Computed values

* GaAl2CuLa in I4mm, #107, +1.5% biaxial strain in the (001) plane: r2SCAN meta-GGA cell volume per atom 19.6 Å³ per atom
* MgRh in R-3m, #166: DFT (PBEsol) cell volume per atom 14.7 Å³ per atom [experiment: MgRh (Pm-3m): volume 14.88 Å³/atom (diffraction)]
* PbSr4O5 in I4, #79: SevenNet-l3i5 (machine-learned potential) cell volume per atom 17.9 Å³ per atom
* WGa2 in R-3m: DFT (PBEsol) cell volume per atom 16.4 Å³ per atom